DFT results

## tetragonal KBH4
r²SCAN+D4 results
a: 4.649 Å
c lattice constant: 6.518 Å
expt.: a = 4.684, c = 6.571 Å (diffraction)

## yttrium gallium garnet (Y3Ga5O12)
r²SCAN+D3 results
a: 12.248 Å
expt.: a = 12.3 Å (garnet)

## YRh2 [No. 227]
SCAN results
a: 7.467 Å
expt.: a = 7.489 Å (C15 (MgCu2 type))

## rock-salt CrN [No. 225]
r²SCAN+D3 results
a: 4.127 Å
expt.: a = 4.149 Å (face centred cubic)

## spinel HgIn2S4
r²SCAN+D3 results
a: 10.890 Å
expt.: a = 10.83 Å (spinel)

## monoclinic ZnAs2
OFR2 results
a: 9.193 Å
unit-cell parameter b: 7.645 Å
c lattice constant: 7.971 Å
crystallographic angle β: 102.51 °
expt.: a = 9.287, b = 7.691, c = 8.01 Å (X-ray diffraction, on the paper's own axes)

## Zr2Co [I4/mcm]
revTPSS results
a: 6.280 Å
c lattice constant: 5.439 Å
expt.: a = 6.36, c = 5.514 Å (303 K, powder XRD)

## monoclinic WO2 [No. 14]
MS2 results
a: 5.565 Å
unit-cell parameter b: 4.905 Å
c lattice constant: 5.662 Å
crystallographic angle β: 120.97 °
expt.: a = 4.86, c = 2.77 Å (distorted rutile, rutile-type subcell of distorted structure, on the paper's own axes)

## TiNiSb [No. 216]
r²SCAN+rVV10 results
a: 5.892 Å
expt.: a = 5.878 Å (diffraction)

## CsPbI2Br [No. 62]
vdW-DF-cx results
a: 8.969 Å
unit-cell parameter b: 11.609 Å
c lattice constant: 8.494 Å

## ScF3 [Pm-3m]
revPBE+D3 results
a: 4.068 Å
expt.: a = 4.01 Å (cubic, A-site-vacant perovskite)

## RbBa2P5O15 [No. 7]
LAK results
a: 8.693 Å
unit-cell parameter b: 7.323 Å
c lattice constant: 13.888 Å
crystallographic angle β: 128.30 °

## Ti2InC [No. 194]
optB88-vdW results
a: 3.142 Å
c lattice constant: 14.121 Å
expt.: a = 3.13, c = 14.06 Å (MAX phase)

## LuNiSi3 [No. 65]
HSEsol results
a: 3.850 Å
unit-cell parameter b: 20.643 Å
c lattice constant: 3.852 Å

## RuIn3 [No. 136]
HSE06+D3 results
a: 6.927 Å
c lattice constant: 7.125 Å
expt.: a = 6.995, c = 7.236 Å (powder X-ray diffraction)

## BeBr2 [Ibam]
PBE results
a: 6.511 Å
unit-cell parameter b: 11.843 Å
c lattice constant: 5.587 Å
expt.: a = 5.569, b = 10.405, c = 5.543 Å (diffraction, on the paper's own axes)

## beta-NaFeO2
revTPSS results
a: 5.694 Å
unit-cell parameter b: 7.083 Å
c lattice constant: 5.413 Å
expt.: a = 5.672, b = 7.136, c = 5.377 Å (diffraction, on the paper's own axes)

## monoclinic Cu2SnS3
MS2 results
a: 6.663 Å
unit-cell parameter b: 11.537 Å
c lattice constant: 6.692 Å
crystallographic angle β: 109.72 °
expt.: a = 6.65, b = 11.53, c = 6.66 Å (powder, on the paper's own axes)

## cubic Sc2O3 [Ia-3]
HSE06 results
a: 9.820 Å
expt.: a = 9.81 Å (body-centred cubic)

## Sr-åkermanite (Sr2MgSi2O7) [No. 113]
B3LYP results
a: 8.067 Å
c lattice constant: 5.222 Å
expt.: a = 8.011, c = 5.164 Å (295 K, powder XRD)

## kyawthuite (BiSbO4) [No. 15]
LDA results
a: 11.890 Å
unit-cell parameter b: 4.896 Å
c lattice constant: 5.421 Å
crystallographic angle β: 106.34 °
expt.: b = 4.889 Å (powder XRD, on the paper's own axes)

## andradite garnet Ca3Fe2Si3O12
revTPSS results
a: 12.104 Å
expt.: a = 12.048 Å (andradite)

## Pb3Bi(PO4)3 [Cc]
HSE06 results
a: 10.500 Å
unit-cell parameter b: 14.819 Å
c lattice constant: 9.076 Å
crystallographic angle β: 125.27 °

## Na2O2 [No. 189]
r²SCAN+D4 results
a: 6.143 Å
c lattice constant: 4.425 Å
expt.: a = 6.208, c = 4.46 Å (diffraction)